CaTaO₂N (Pmc2₁, orthorhombic) / r2SCAN+rVV10 / calculated band gap Eg 1.9 eV; vs experimental value: CaTaO2N (orthorhombic perovskite, Pnma): band gap 2.47 eV (powder, UV-vis diffuse reflectance)
LaGeSe3 (P21/c) / G0W0 with spin-orbit coupling / calculated band gap Eg 2.7 eV
ZnAs (Pbca) / r2SCAN meta-GGA / calculated band gap Eg 0.6 eV; vs experimental value: band gap 0.9 eV (diffuse reflectance)
Li₄GaGe (Amm2, orthorhombic) / r2SCAN meta-GGA / calculated band gap Eg 0.0 eV